Relaxed structures from a DFT study of F on O's site in PbZrO3 (Pbam)

They can include metastable forms and reference structures, such as a clean host or a free molecule. Learned potentials proposed many of the starting structures, and made any amorphous part.

A periodic cell (1 F, 95 O, 32 Pb and 32 Zr atoms, charge -3), relaxed in r2SCAN:
160
Lattice="0 11.8259 -8.2202 0 -11.8259 -8.2202 -11.8314 0 -8.2202" pbc="T T T"
O -11.747 0.029 -22.246
O -10.265 -1.802 -20.551
O -10.171 4.109 -20.577
Pb -10.674 1.471 -20.524
O -8.763 -0.08 -18.837
O -11.699 0.087 -18.829
O -5.806 0.065 -18.837
O -11.781 5.973 -18.694
Zr -10.433 -7.341 -18.495
O -11.827 -5.859 -18.526
O -6.174 -2.741 -18.496
Zr -10.295 -1.458 -18.483
Zr -7.451 1.42 -18.503
Zr -10.406 4.486 -18.529
O -11.681 -8.986 -18.302
O -9.108 -3.133 -18.268
O -11.675 2.885 -18.331
O -5.796 2.866 -18.181
O -8.737 3.01 -18.245
Pb -4.739 1.548 -16.452
Pb -10.606 -10.118 -16.441
Pb -7.714 -7.525 -16.44
O -10.14 -7.432 -16.442
O -7.22 -4.432 -16.443
Pb -10.32 -4.281 -16.44
Pb -7.115 -1.707 -16.44
O -4.716 -1.371 -16.441
F -9.633 -0.791 -16.442
O -7.143 1.096 -16.442
O -1.135 1.102 -16.443
Pb -10.667 1.742 -16.442
Pb -7.686 4.317 -16.447
O -10.117 4.691 -16.443
O -7.696 7.117 -16.443
Pb -10.092 7.481 -16.441
O -10.656 10.519 -16.443
O -5.786 2.856 -14.697
O -11.675 -8.987 -14.583
O -8.679 -8.791 -14.599
O -3.183 -3.165 -14.585
O -9.098 -3.124 -14.624
O -11.669 2.881 -14.551
O -8.73 3.015 -14.636
O -2.839 2.999 -14.633
O -9.134 8.661 -14.602
O -0.228 -2.787 -14.462
Zr -4.504 -7.386 -14.385
Zr -10.435 -7.336 -14.39
Zr -7.358 -4.481 -14.404
O -6.17 -2.746 -14.388
Zr -10.294 -1.46 -14.398
Zr -4.367 -1.492 -14.373
Zr -7.45 1.421 -14.385
Zr -1.52 1.443 -14.373
Zr -4.497 4.42 -14.371
Zr -10.405 4.488 -14.358
Zr -7.356 7.364 -14.38
Zr -10.289 10.391 -14.376
O -2.885 -0.081 -14.327
O -5.862 5.962 -14.26
O -8.78 11.758 -14.304
O -5.891 -5.901 -14.202
O -11.792 5.96 -14.189
O -8.797 -5.995 -14.123
O -11.701 0.085 -14.056
O -8.808 5.843 -14.063
O -2.903 -6.001 -14.048
O -8.769 -0.073 -14.045
O -5.817 0.054 -14.035
O -2.919 5.812 -13.972
Pb -7.727 -7.412 -12.379
Pb -1.812 -7.363 -12.367
Pb -7.135 -1.552 -12.402
Pb -10.673 1.471 -12.365
Pb -4.111 7.421 -12.395
Pb -4.716 -10.441 -12.332
O -7.162 -9.981 -12.338
O -4.324 -7.792 -12.344
Pb -4.112 -4.401 -12.27
Pb -10.073 -4.262 -12.316
O -7.634 -4.08 -12.326
O -1.721 -4.141 -12.313
O -10.267 -1.801 -12.332
O -4.474 -1.804 -12.313
Pb -1.225 -1.617 -12.323
Pb -4.721 1.391 -12.339
O -7.164 1.847 -12.326
O -1.339 1.781 -12.329
O -4.323 4.035 -12.32
O -10.17 4.107 -12.309
Pb -7.727 4.412 -12.294
Pb -1.816 4.461 -12.313
Pb -10.072 7.566 -12.32
O -7.636 7.751 -12.338
O -4.471 10.03 -12.349
Pb -7.137 10.267 -12.262
O -2.911 -6.021 -10.689
O -8.804 -5.987 -10.602
O -11.749 0.026 -10.643
O -5.798 0.066 -10.619
O -2.898 5.82 -10.616
O -0.204 -2.776 -10.546
O -8.796 5.832 -10.544
O -5.886 5.928 -10.464
O -5.856 -5.86 -10.402
O -8.779 -0.069 -10.363
O -2.887 -0.104 -10.437
Zr -4.495 -7.406 -10.296
Zr -7.352 -4.462 -10.285
Zr -4.376 -1.492 -10.255
Zr -10.289 -1.43 -10.288
Zr -7.414 1.441 -10.288
Zr -1.538 1.394 -10.271
Zr -4.503 4.437 -10.28
Zr -7.353 7.342 -10.259
Zr -1.439 7.363 -10.289
Zr -4.367 10.334 -10.29
Zr -1.477 -4.428 -10.165
O -0.233 9.042 -10.207
O -3.297 -3.264 -10.123
O -9.143 -3.173 -10.071
O -6.178 -2.775 -10.112
O -8.682 3.033 -10.064
O -3.186 8.658 -10.078
O -2.852 -8.84 -10.023
O -2.831 3.007 -10.036
O -5.785 2.875 -9.923
Pb -1.773 -7.486 -8.225
O -4.196 -7.097 -8.221
O -2.089 -5.118 -8.221
Pb -4.327 -4.505 -8.222
Pb -0.812 -2.035 -8.222
Pb -7.164 -1.518 -8.22
O -4.782 -1.218 -8.221
O -7.086 1.078 -8.222
O -1.217 1.408 -8.222
Pb -4.708 1.529 -8.222
Pb -1.78 4.227 -8.222
O -4.142 4.771 -8.223
O -1.72 7.131 -8.222
Pb -4.17 7.415 -8.221
Pb -1.208 10.342 -8.225
O -5.78 2.872 -6.519
O -2.822 3.014 -6.403
Zr -1.477 -4.424 -6.279
O -3.295 -3.261 -6.319
O -6.175 -2.776 -6.331
Zr -4.375 -1.494 -6.187
Zr -7.414 1.439 -6.156
Zr -1.537 1.391 -6.172
Zr -1.437 7.366 -6.154
O -0.004 -5.864 -6.138
O -2.896 -0.095 -6.007
O -0.2 -2.778 -5.898
O -5.798 0.066 -5.829
O -1.722 -4.138 -4.13
Pb -1.224 -1.619 -4.116
O -1.341 1.781 -4.116
O -2.877 -0.09 -2.118
Zr -1.52 1.442 -2.073

A periodic cell (1 F, 95 O, 32 Pb and 32 Zr atoms, charge -2, atomic moments summing to 0.6 μB), relaxed in r2SCAN:
160
Lattice="0 11.8259 -8.2202 0 -11.8259 -8.2202 -11.8314 0 -8.2202" pbc="T T T"
O -8.786 -0.055 -22.484
O -11.745 0.04 -22.253
O -10.173 4.085 -20.563
O -10.36 -1.789 -20.538
Pb -10.666 1.475 -20.542
O -8.748 -0.078 -18.845
O -11.699 0.089 -18.758
O -5.808 0.064 -18.847
O -11.77 5.983 -18.689
Zr -10.428 -7.336 -18.49
Zr -10.281 -1.436 -18.487
Zr -7.445 1.432 -18.501
Zr -10.403 4.483 -18.519
O -6.153 -2.755 -18.432
O -11.67 -8.981 -18.27
O -11.7 2.911 -18.283
O -9.091 -3.106 -18.227
O -5.784 2.872 -18.168
O -8.731 3.02 -18.23
Pb -10.611 -10.161 -16.44
Pb -7.695 -7.505 -16.441
O -10.118 -7.3 -16.438
O -7.367 -4.559 -16.438
Pb -10.299 -4.165 -16.439
Pb -7.11 -1.638 -16.439
O -4.696 -1.292 -16.438
F -9.606 -0.764 -16.439
O -7.129 1.083 -16.438
O -1.147 1.104 -16.438
Pb -4.731 1.542 -16.441
Pb -10.681 1.724 -16.442
Pb -7.674 4.329 -16.44
O -10.089 4.732 -16.438
O -7.706 7.122 -16.439
Pb -10.088 7.469 -16.439
O -10.643 10.56 -16.439
O -9.09 -3.104 -14.65
O -5.779 2.868 -14.708
O -11.665 -8.984 -14.604
O -8.678 -8.772 -14.599
O -3.188 -3.16 -14.59
O -11.695 2.906 -14.59
O -8.724 3.026 -14.642
O -2.827 3.017 -14.636
O -9.136 8.664 -14.576
O -0.236 -2.777 -14.487
Zr -7.414 -10.375 -14.373
Zr -4.502 -7.38 -14.376
Zr -10.428 -7.335 -14.387
Zr -7.352 -4.473 -14.399
O -6.153 -2.756 -14.442
Zr -4.357 -1.483 -14.377
Zr -10.282 -1.436 -14.392
Zr -7.444 1.432 -14.377
Zr -1.519 1.455 -14.371
Zr -4.492 4.43 -14.369
Zr -10.404 4.482 -14.359
Zr -7.339 7.376 -14.377
Zr -10.281 10.395 -14.377
O -2.872 -0.079 -14.284
O -5.858 5.967 -14.261
O -5.888 -5.89 -14.196
O -11.774 5.98 -14.188
O -8.826 -5.957 -14.075
O -11.704 0.085 -14.111
O -2.898 -5.994 -14.04
O -8.754 -0.072 -14.032
O -5.81 0.063 -14.029
O -2.914 5.827 -13.966
O -8.816 5.864 -14.035
Pb -7.72 -7.399 -12.371
Pb -1.802 -7.357 -12.352
Pb -7.096 -1.535 -12.395
Pb -4.135 7.437 -12.36
Pb -10.047 7.509 -12.369
Pb -4.713 -10.427 -12.332
O -7.16 -9.967 -12.331
O -4.322 -7.778 -12.333
Pb -4.135 -4.39 -12.295
Pb -10.048 -4.317 -12.289
O -7.61 -4.061 -12.321
O -1.716 -4.117 -12.334
O -10.361 -1.79 -12.339
O -4.51 -1.815 -12.316
Pb -1.163 -1.607 -12.342
Pb -4.713 1.398 -12.327
Pb -10.666 1.474 -12.339
O -1.305 1.788 -12.323
O -7.16 1.859 -12.326
O -4.322 4.048 -12.323
O -10.172 4.087 -12.313
Pb -7.721 4.426 -12.292
Pb -1.8 4.471 -12.31
O -7.61 7.764 -12.335
O -4.51 10.01 -12.34
Pb -7.096 10.293 -12.261
O -2.912 -6 -10.69
O -8.813 -5.966 -10.62
O -11.745 0.041 -10.625
O -5.804 0.063 -10.622
O -2.894 5.827 -10.615
O -8.821 5.865 -10.578
O -2.888 -0.086 -10.452
O -5.883 5.941 -10.459
O -5.856 -5.857 -10.396
O -0.019 -5.888 -10.38
O -0.21 -2.802 -10.436
O -8.785 -0.057 -10.393
Zr -1.519 -10.37 -10.286
Zr -4.492 -7.395 -10.288
Zr -7.34 -4.45 -10.28
Zr -4.361 -1.484 -10.257
Zr -10.281 -1.431 -10.281
Zr -1.54 1.418 -10.268
Zr -7.415 1.451 -10.284
Zr -4.502 4.446 -10.281
Zr -7.351 7.352 -10.258
Zr -1.436 7.367 -10.27
Zr -4.357 10.344 -10.28
Zr -1.474 -4.439 -10.245
O -0.237 9.05 -10.168
O -9.138 -3.163 -10.081
O -3.278 -3.25 -10.139
O -6.159 -2.777 -10.086
O -8.684 3.049 -10.054
O -3.19 8.662 -10.068
O -2.832 -8.813 -10.018
O -2.836 3.015 -10.019
O -5.779 2.879 -9.926
Pb -1.76 -7.444 -8.22
O -4.145 -7.042 -8.218
O -1.937 -4.964 -8.218
Pb -4.27 -4.466 -8.218
Pb -0.903 -1.825 -8.218
Pb -7.139 -1.519 -8.217
O -4.761 -1.21 -8.218
O -7.09 1.09 -8.218
O -1.23 1.328 -8.218
Pb -4.699 1.543 -8.22
Pb -1.781 4.269 -8.221
O -4.148 4.799 -8.218
O -1.745 7.107 -8.218
Pb -4.187 7.416 -8.219
Pb -1.204 10.349 -8.219
O -5.774 2.875 -6.508
O -2.83 3.02 -6.414
O -3.277 -3.249 -6.297
O -6.158 -2.778 -6.35
Zr -1.475 -4.439 -6.189
Zr -4.361 -1.484 -6.179
Zr -1.54 1.418 -6.169
Zr -1.437 7.368 -6.167
O -0.021 -5.891 -6.052
O -0.208 -2.805 -6.002
O -2.891 -0.082 -5.982
O -5.807 0.059 -5.811
O -1.716 -4.118 -4.102
Pb -1.16 -1.602 -4.095
O -1.306 1.79 -4.113
O -2.87 -0.08 -2.153

A periodic cell (1 F, 95 O, 32 Pb and 32 Zr atoms, atomic moments summing to 0.5 μB), relaxed in r2SCAN:
160
Lattice="0 11.8259 -8.2202 0 -11.8259 -8.2202 -11.8314 0 -8.2202" pbc="T T T"
O -8.866 -0.014 -22.46
O -11.814 0.01 -22.222
O -10.509 -1.847 -20.574
Pb -10.675 1.475 -20.566
O -10.208 4.071 -20.549
O -5.891 0.021 -18.865
O -11.805 0.019 -18.834
O -8.851 -0.057 -18.671
O -11.807 -5.88 -18.631
Zr -10.323 -1.496 -18.609
O -11.811 5.925 -18.635
Zr -10.41 -7.372 -18.49
Zr -7.473 1.446 -18.5
Zr -10.404 4.441 -18.494
O -9.11 -3.165 -18.375
O -6.126 -2.797 -18.292
O -11.648 -9.001 -18.232
O -11.653 2.827 -18.226
O -5.762 2.843 -18.213
O -8.713 3.056 -18.225
Pb -10.61 -10.282 -16.437
Pb -7.662 -7.448 -16.438
O -10.052 -7.032 -16.437
O -7.702 -4.713 -16.437
Pb -10.096 -4.362 -16.436
Pb -7.138 -1.522 -16.439
F -9.992 -1.434 -16.436
O -4.718 -1.16 -16.437
O -7.118 1.099 -16.436
O -1.18 1.117 -16.437
Pb -10.714 1.512 -16.444
Pb -4.738 1.54 -16.438
Pb -7.663 4.359 -16.439
O -10.052 4.794 -16.437
O -7.712 7.049 -16.437
Pb -10.088 7.404 -16.436
O -5.756 2.838 -14.658
O -11.644 -9.004 -14.64
O -8.695 -8.751 -14.645
O -3.149 -3.096 -14.62
O -6.122 -2.8 -14.582
O -0.235 -2.776 -14.589
O -11.645 2.818 -14.642
O -8.702 3.065 -14.642
O -2.795 3.07 -14.645
O -9.084 8.71 -14.62
O -9.11 -3.164 -14.497
Zr -7.449 -10.367 -14.379
Zr -10.41 -7.372 -14.384
Zr -4.497 -7.371 -14.372
Zr -7.34 -4.44 -14.375
Zr -4.388 -1.476 -14.381
Zr -7.474 1.444 -14.376
Zr -1.538 1.474 -14.394
Zr -10.404 4.439 -14.382
Zr -4.496 4.443 -14.379
Zr -7.338 7.379 -14.386
Zr -10.289 10.355 -14.41
Zr -10.325 -1.497 -14.265
O -5.882 5.944 -14.252
O -11.808 -5.882 -14.243
O -5.925 -5.917 -14.247
O -8.86 -0.049 -14.202
O -2.908 -0.05 -14.199
O -11.813 5.922 -14.237
O -8.844 -5.954 -13.99
O -2.95 -5.909 -13.996
O -11.814 0.011 -14.026
O -5.895 0.019 -14.008
O -8.849 5.882 -14.005
O -2.92 5.883 -14.005
Pb -1.22 -1.465 -12.451
Pb -4.118 7.411 -12.398
Pb -4.768 -10.377 -12.334
O -7.245 -9.995 -12.326
O -4.306 -7.739 -12.318
Pb -7.701 -7.368 -12.338
Pb -1.804 -7.351 -12.331
Pb -10.018 -4.464 -12.346
Pb -4.119 -4.418 -12.253
O -7.524 -4.1 -12.313
O -1.598 -4.064 -12.319
O -10.508 -1.851 -12.299
O -4.585 -1.828 -12.319
Pb -7.058 -1.499 -12.327
Pb -10.675 1.477 -12.313
Pb -4.772 1.452 -12.324
O -7.245 1.831 -12.328
O -1.303 1.841 -12.343
O -10.207 4.072 -12.325
O -4.307 4.088 -12.335
Pb -7.703 4.454 -12.326
Pb -1.804 4.477 -12.325
Pb -10.018 7.357 -12.307
O -7.523 7.727 -12.341
O -4.585 9.999 -12.334
Pb -7.059 10.328 -12.321
O -11.815 0.009 -10.653
O -5.895 0.007 -10.652
O -8.844 5.871 -10.663
O -2.948 5.913 -10.656
O -8.844 -5.949 -10.647
O -2.918 -5.944 -10.648
O -5.878 -5.877 -10.403
O -8.864 -0.017 -10.412
O -2.947 -0.014 -10.442
O -5.922 5.913 -10.403
Zr -1.538 -10.35 -10.26
Zr -4.496 -7.382 -10.275
Zr -7.338 -4.448 -10.267
Zr -1.415 -4.419 -10.261
Zr -4.371 -1.471 -10.257
Zr -7.449 1.459 -10.274
Zr -1.555 1.476 -10.303
Zr -4.498 4.455 -10.282
Zr -7.341 7.384 -10.28
Zr -1.425 7.367 -10.279
Zr -4.387 10.351 -10.272
Zr -10.29 -1.471 -10.245
O -3.213 -3.174 -10.134
O -2.78 3.105 -10.077
O -0.235 9.048 -10.059
O -2.799 -8.758 -10.006
O -9.088 -3.12 -10.036
O -6.128 -2.8 -10.033
O -0.161 -2.809 -9.951
O -5.741 2.831 -10.019
O -8.7 3.071 -10.006
O -3.152 8.727 -10.034
Pb -1.76 -7.409 -8.217
O -4.133 -7.021 -8.217
O -1.81 -4.778 -8.216
Pb -4.19 -4.415 -8.216
Pb -7.137 -1.526 -8.216
Pb -1.255 -1.425 -8.216
O -10.666 -1.159 -8.216
O -4.771 -1.135 -8.216
O -7.093 1.127 -8.216
O -1.314 1.292 -8.216
Pb -4.709 1.548 -8.218
Pb -1.747 4.328 -8.22
O -4.129 4.763 -8.217
O -1.775 7.068 -8.216
Pb -4.159 7.43 -8.217
Pb -1.252 10.29 -8.217
O -0.158 -2.813 -6.483
O -6.124 -2.803 -6.402
O -5.736 2.828 -6.413
O -2.775 3.108 -6.354
O -3.211 -3.172 -6.297
Zr -1.414 -4.419 -6.171
Zr -4.372 -1.471 -6.175
Zr -1.426 7.366 -6.154
Zr -1.554 1.477 -6.133
O -2.949 -0.012 -5.988
O -5.896 0.006 -5.781
O -1.598 -4.068 -4.114
O -1.305 1.843 -4.09
Pb -1.222 -1.455 -3.988
O -2.907 -0.051 -2.236

A periodic cell (96 O, 32 Pb and 32 Zr atoms), relaxed in r2SCAN:
160
Lattice="0 11.8259 -8.2202 0 -11.8259 -8.2202 -11.8314 0 -8.2202" pbc="T T T"
O -8.908 0.032 -22.456
Pb -10.677 1.474 -20.576
O -10.2 4.074 -20.552
O -10.515 -1.83 -20.55
O -5.917 0.003 -18.883
O -11.83 -5.912 -18.647
O -8.856 -0.015 -18.646
O -11.818 5.927 -18.647
Zr -10.408 -7.383 -18.497
Zr -10.297 -1.462 -18.493
Zr -7.451 1.476 -18.5
Zr -10.407 4.444 -18.502
O -6.121 -2.803 -18.261
O -5.727 2.817 -18.261
O -9.066 -3.093 -18.24
O -11.646 2.828 -18.247
O -8.689 3.094 -18.248
Pb -7.659 4.399 -16.45
Pb -10.614 -10.307 -16.443
Pb -7.655 -7.446 -16.444
O -10.05 -7.059 -16.44
O -7.692 -4.783 -16.44
Pb -10.086 -4.375 -16.437
Pb -7.138 -1.53 -16.435
O -10.652 -1.133 -16.441
O -4.748 -1.117 -16.441
O -7.088 1.147 -16.44
O -1.18 1.159 -16.442
Pb -10.625 1.526 -16.45
Pb -4.701 1.508 -16.438
O -10.044 4.778 -16.44
O -7.702 7.036 -16.44
Pb -10.084 7.438 -16.434
O -3.123 -3.064 -14.657
O -11.614 -9.028 -14.61
O -8.659 -8.705 -14.613
O -9.049 -3.077 -14.646
O -6.092 -2.829 -14.637
O -11.627 2.811 -14.632
O -5.688 2.781 -14.595
O -8.657 3.124 -14.615
O -2.73 3.135 -14.594
O -9.043 8.754 -14.647
Zr -7.456 -10.363 -14.383
Zr -10.412 -7.376 -14.386
Zr -4.496 -7.381 -14.388
Zr -7.34 -4.443 -14.382
Zr -10.304 -1.468 -14.382
Zr -4.382 -1.473 -14.379
Zr -7.46 1.466 -14.387
Zr -1.537 1.464 -14.386
Zr -10.411 4.446 -14.384
Zr -4.497 4.452 -14.388
Zr -7.339 7.383 -14.379
Zr -10.298 10.356 -14.382
O -5.937 -5.931 -14.225
O -8.89 0.014 -14.232
O -3.009 0.051 -14.249
O -5.947 5.884 -14.234
O -8.891 -5.895 -14.001
O -2.987 -5.881 -14.007
O -5.943 -0.015 -14.002
O -0.025 -0.011 -14.012
O -8.897 5.938 -14
O -2.987 5.939 -14.003
Pb -4.765 -10.358 -12.351
Pb -7.713 -7.384 -12.356
Pb -4.763 1.483 -12.37
Pb -1.805 4.423 -12.363
O -7.249 -9.986 -12.331
O -4.282 -7.74 -12.331
Pb -1.807 -7.41 -12.339
Pb -10.032 -4.455 -12.311
Pb -4.127 -4.481 -12.317
O -7.546 -4.073 -12.328
O -1.633 -4.066 -12.329
O -10.509 -1.836 -12.328
O -4.591 -1.832 -12.327
Pb -7.079 -1.453 -12.333
Pb -1.147 -1.485 -12.308
Pb -10.674 1.465 -12.324
O -7.252 1.84 -12.333
O -1.327 1.84 -12.33
O -10.199 4.08 -12.332
O -4.282 4.078 -12.331
Pb -7.716 4.429 -12.343
Pb -10.036 7.356 -12.319
Pb -4.12 7.36 -12.3
O -7.544 7.757 -12.33
O -4.586 9.991 -12.33
Pb -7.079 10.36 -12.294
O -8.872 -5.912 -10.659
O -2.973 -5.893 -10.656
O -5.932 -0.007 -10.652
O -8.879 5.924 -10.66
O -2.965 5.926 -10.655
O 0.001 0.008 -10.644
O -5.914 -5.913 -10.428
O -8.888 0.011 -10.428
O -2.963 0.006 -10.414
O -5.908 5.919 -10.43
Zr -1.536 -10.355 -10.278
Zr -4.496 -7.388 -10.275
Zr -1.425 -4.451 -10.278
Zr -7.335 -4.449 -10.278
Zr -10.298 -1.466 -10.275
Zr -4.384 -1.462 -10.279
Zr -7.45 1.467 -10.281
Zr -1.538 1.468 -10.279
Zr -4.493 4.439 -10.276
Zr -7.338 7.375 -10.276
Zr -1.421 7.374 -10.279
Zr -4.38 10.363 -10.275
O -2.754 -8.714 -10.057
O -9.069 -3.096 -10.029
O -3.142 -3.08 -10.004
O -6.099 -2.829 -10.01
O -0.2 -2.814 -10.033
O -11.632 2.812 -10.043
O -5.729 2.821 -10.037
O -8.676 3.106 -10.04
O -2.764 3.103 -10.036
O -3.157 8.732 -10.024
O -0.207 9.021 -10.036
Pb -1.736 -7.431 -8.221
O -4.131 -7.075 -8.219
O -1.775 -4.799 -8.221
Pb -4.172 -4.37 -8.222
Pb -7.124 -1.538 -8.217
Pb -1.226 -1.538 -8.22
O -10.66 -1.128 -8.221
O -4.744 -1.111 -8.219
O -7.097 1.156 -8.219
O -1.183 1.154 -8.219
Pb -4.703 1.514 -8.224
Pb -1.733 4.375 -8.224
O -4.134 4.769 -8.219
O -1.777 7.044 -8.222
Pb -4.161 7.438 -8.215
Pb -1.219 10.288 -8.212
O -3.122 -3.064 -6.448
O -6.081 -2.841 -6.436
O -0.174 -2.836 -6.425
O -5.707 2.802 -6.389
O -2.74 3.126 -6.385
O -0.179 8.996 -6.415
Zr -1.429 -4.442 -6.161
Zr -4.384 -1.468 -6.159
Zr -1.536 1.462 -6.163
Zr -1.424 7.377 -6.158
O -0.028 -5.936 -6.015
O -2.985 0.028 -6.016
O -0.015 5.899 -6.013
O -5.936 -0.011 -5.785
O -0.014 -0.006 -5.785
O -1.636 -4.066 -4.111
Pb -1.161 -1.472 -4.084
O -1.325 1.847 -4.112
O -0.004 0.003 -2.439
O -2.955 0.001 -2.204

A periodic cell (1 F, 47 O, 16 Pb and 16 Zr atoms, charge -1), relaxed in r2SCAN:
80
Lattice="-5.9157 0 8.2202 5.9157 0 8.2202 0 11.8259 0" pbc="T T T"
O -0.073 8.892 1.509
O 0.154 0.152 1.993
O 0.116 2.924 1.95
Zr 1.428 4.448 2.078
Zr -1.399 7.377 2.05
O 0.054 5.966 2.275
Zr 1.363 10.311 2.288
O -1.325 1.698 4.118
O 1.667 4.071 4.136
Pb 1.819 7.322 4.063
O -1.663 7.756 4.093
Pb -1.789 4.427 4.169
O 2.081 10.123 4.175
Pb 1.132 1.6 4.271
Pb -1.303 10.244 4.253
O -3.005 5.954 5.737
O 2.872 6.029 5.802
O -0.05 11.801 5.907
O -0.09 5.83 5.989
Zr -4.266 10.357 5.991
Zr 1.479 10.36 6.135
Zr -1.597 1.416 6.18
Zr 4.388 1.408 6.205
Zr 1.414 4.467 6.195
Zr -1.457 7.372 6.185
O -0.103 8.936 6.245
O 2.791 0.174 6.25
O -3.277 0.314 6.262
O 0.264 2.756 6.291
O -2.643 3.208 6.315
O 3.236 3.204 6.295
O -3.097 8.762 6.569
O 2.952 8.897 6.615
Pb 4.611 10.215 8.027
O -1.201 1.24 8.206
Pb 1.197 1.407 8.229
O 4.664 1.506 8.224
O -4.151 4.665 8.226
O 1.767 4.713 8.224
O -1.671 7 8.229
O 4.159 6.995 8.223
Pb 1.815 7.472 8.212
F -4.515 10.572 8.206
O 1.16 10.621 8.223
Pb 4.192 4.236 8.272
Pb -1.738 4.316 8.262
Pb -4.273 7.566 8.263
Pb -1.313 10.315 8.365
Pb -4.685 1.451 8.458
O -2.838 3.034 10.045
O -3.169 8.725 10.01
O 2.804 8.754 9.999
O 0.096 2.882 10.101
O 3.106 3.07 10.081
O -0.242 9.025 10.069
O -2.933 11.735 10.237
Zr -1.562 1.413 10.287
Zr 4.369 1.441 10.294
Zr 1.409 4.412 10.278
Zr -1.435 7.347 10.257
Zr 1.53 10.382 10.264
O 2.979 11.801 10.323
O 0.01 0.022 10.477
O 0.061 5.968 10.48
O 2.959 5.929 10.635
O -2.951 5.92 10.695
Pb 1.78 7.287 12.233
Pb -1.321 10.281 12.228
O -1.377 1.734 12.34
O 1.664 4.06 12.327
O 1.237 10.008 12.291
O -1.638 7.806 12.359
Pb 1.113 1.582 12.451
Pb -1.776 4.321 12.459
O -0.059 5.831 14.195
O -0.112 11.695 14.224
O 0.25 2.778 14.411
Zr 1.437 4.437 14.411
Zr -1.389 7.362 14.392
O -0.039 8.906 14.718

A periodic cell (1 F, 47 O, 16 Pb and 16 Zr atoms, charge -1), relaxed in r2SCAN:
80
Lattice="-5.9157 0 8.2202 5.9157 0 8.2202 0 11.8259 0" pbc="T T T"
O -0.187 9.029 1.647
O 0.188 2.832 1.947
Zr -1.399 7.367 2.031
Zr 1.442 4.508 2.079
O 0.01 5.908 2.234
O 0.012 0.007 2.453
Pb 1.126 1.495 4.05
Pb -1.785 4.432 4.018
O -1.345 1.814 4.135
O 1.659 4.087 4.123
Pb 1.819 7.518 4.132
O -1.486 7.686 4.056
O 1.294 9.996 4.074
Pb -1.191 10.303 4.227
O 0.045 0.043 5.797
O -2.856 5.827 5.844
O 3.031 5.859 5.848
O -3.165 8.652 5.986
O 2.985 11.78 6.041
O 0.065 5.959 6.123
Zr -1.42 7.361 6.131
O -2.915 11.725 6.141
Zr -1.532 1.441 6.178
Zr 4.379 1.437 6.164
Zr 1.429 4.453 6.162
O -0.246 9.076 6.235
Zr -4.433 10.349 6.184
Zr 1.493 10.368 6.179
O 2.762 8.709 6.332
O -2.795 3.022 6.44
O 3.129 3.066 6.385
O 0.152 2.861 6.452
O -1.176 1.171 8.224
O 4.675 1.261 8.224
Pb 1.183 1.54 8.222
Pb -4.656 1.847 8.221
Pb -1.794 4.295 8.223
Pb 4.145 4.337 8.221
O -4.251 4.474 8.222
O 1.808 4.764 8.223
O 4.07 7.051 8.222
Pb 1.722 7.405 8.224
O -1.674 7.515 8.222
Pb -4.175 7.88 8.229
Pb -1.54 10.127 8.219
Pb 4.391 10.29 8.226
O 1.37 10.55 8.223
F -5.079 11.123 8.222
O 0.153 2.86 9.997
O -2.794 3.021 10.004
O 3.138 3.076 10.067
O 2.769 8.717 10.108
O -0.246 9.076 10.208
Zr -1.532 1.441 10.269
Zr 4.379 1.435 10.282
Zr 1.427 4.455 10.284
O 0.059 5.956 10.328
Zr -1.422 7.363 10.314
Zr -4.434 10.353 10.265
Zr 1.492 10.366 10.268
O -2.915 11.726 10.31
O 2.979 11.786 10.407
O -3.17 8.645 10.454
O -2.854 5.822 10.597
O 3.022 5.869 10.6
O 0.045 0.044 10.655
Pb -1.188 10.305 12.225
O -1.347 1.815 12.313
O 1.657 4.087 12.321
Pb 1.818 7.511 12.321
Pb 1.127 1.492 12.393
Pb -1.781 4.438 12.418
O -1.491 7.681 12.389
O 1.29 9.997 12.372
O 0.014 0.011 13.989
O 0.019 5.919 14.211
Zr 1.443 4.509 14.365
Zr -1.399 7.368 14.415
O 0.181 2.839 14.503
O -0.191 9.034 14.795

A periodic cell (1 F, 47 O, 16 Pb and 16 Zr atoms, charge -3), relaxed in r2SCAN with forces of up to 0.15 eV/Å left:
80
Lattice="-5.9157 0 8.2202 5.9157 0 8.2202 0 11.8259 0" pbc="T T T"
O -0.149 9.056 1.692
O -0.015 3.035 2.041
Zr -1.389 7.388 2.04
Zr -1.41 1.428 2.14
Zr 1.427 4.436 2.061
O 0.154 6.069 2.171
Zr 1.395 10.407 2.167
O -0.065 11.81 2.965
Pb -1.783 4.372 3.997
Pb 1.838 7.427 4.033
O 1.653 4.197 4.122
O -1.505 7.672 4.093
O -1.454 1.894 4.204
O 1.339 9.959 4.178
Pb 1.213 1.453 4.381
Pb -1.281 10.381 4.393
O 0.016 0.038 5.917
O -2.876 5.893 5.86
O 3.047 5.864 5.913
O -2.913 11.737 5.946
O 2.969 0.012 5.97
Zr -1.632 1.495 6.204
Zr 1.449 4.46 6.173
O 0.076 5.976 6.17
Zr -1.427 7.363 6.153
O -3.214 8.69 6.151
Zr 1.605 10.316 6.205
O 3.099 3.038 6.262
O 2.74 8.648 6.328
O 0.158 2.836 6.389
O -0.209 9.059 6.389
O -2.809 3.123 6.455
Pb -4.944 0.89 8.227
O -1.223 1.19 8.234
Pb 1.163 1.541 8.23
O 4.478 1.541 8.236
Pb 4.217 4.072 8.229
Pb -1.81 4.424 8.234
O 1.789 4.646 8.233
O -4.149 4.854 8.232
O 4.155 7.069 8.233
O -1.788 7.251 8.232
Pb 1.811 7.316 8.231
Pb -4.189 7.486 8.242
F -3.888 10.189 8.232
Pb -1.169 10.273 8.232
Pb 4.679 10.451 8.234
O 1.22 10.652 8.23
O -2.808 3.123 10.012
O 0.159 2.835 10.078
O 2.74 8.648 10.135
O -0.209 9.058 10.075
O 3.103 3.043 10.208
Zr -1.63 1.495 10.263
Zr 1.45 4.458 10.293
O 0.079 5.976 10.301
Zr -1.423 7.36 10.312
O -3.214 8.689 10.31
Zr 1.604 10.317 10.257
O 0.016 0.036 10.548
O 2.964 0.017 10.493
O -2.905 11.735 10.537
O -2.878 5.894 10.593
O 3.047 5.869 10.563
Pb 1.218 1.445 12.084
Pb -1.289 10.384 12.071
O -1.455 1.895 12.264
O 1.654 4.195 12.344
O 1.344 9.958 12.284
Pb 1.838 7.418 12.42
O -1.512 7.666 12.372
Pb -1.778 4.362 12.48
O -0.066 11.809 13.49
Zr -1.402 1.421 14.328
O 0.151 6.066 14.289
Zr 1.395 10.395 14.292
O -0.024 3.045 14.423
Zr 1.426 4.438 14.406
Zr -1.392 7.384 14.424
O -0.153 9.054 14.775
